crystal & symmetry & experiment & functional & result \\
\hline
Er2Ba3P4S16 & Pbcn & volume = 24.56 Å³/atom (293 K, diffraction) & SCAN & volume 24.9 Å³ per atom \\
colquiriite-type LiSAF & - & - & revPBE & volume 13.8 Å³ per atom \\
lithium trivanadate & P21/m & - & r2SCAN, harmonic & ω_max(Γ) with LO-TO splitting 1065 1/cm \\
ferroelectric tin thiohypodiphosphate & - & a = 6.523 Å (293 K, X-ray powder diffraction, on the paper's own axes) & BEEF-vdW & a 6.715 Å; cell length b 7.748 Å; c-axis length 12.015 Å; beta 123.80 degrees \\